How well do first-principles methods describe C8H5CuN7O2 (P-1)?

Volume: calculated: r²SCAN+rVV10 10.8 Å³/atom | measured: 11.48 Å³/atom (294 K, diffraction)